Computed values

compound; symmetry; system; measured; method; result
marcasite-type rhodium pernitride; -; +1.6% [010] uniaxial strain; -; r2SCAN-L; near-Fermi-level density of states (DOS, window half-width ≈ 0.2 eV) 0.543 states/eV per atom
CdSc2Zr; No. 123; -; -; WC; near-Fermi-level density of states (DOS, window half-width ≈ 0.2 eV) 1.071 states/eV per atom
Mn3B4; Immm; -2.4% biaxial strain in the (100) plane, other dimensions held; unstrained Mn3B4 (Immm): ordered moment 2.92 μB (for Mn, the larger of two Mn sites' saturated moments, by neutron diffraction); r2SCAN-L; "near-Fermi-level density of states (DOS, window half-width ≈ 0.2 eV) 0.536 states/eV per atom; near-EF spin polarization 15.98 %; highest spin moment of any atom 1.864 μB"
MgCd2Sn2O5; No. 8; in the MgCd2Zn2O5 lattice; -; r²SCAN; near-Fermi-level density of states (DOS, window half-width ≈ 0.2 eV) 0.099 states/eV per atom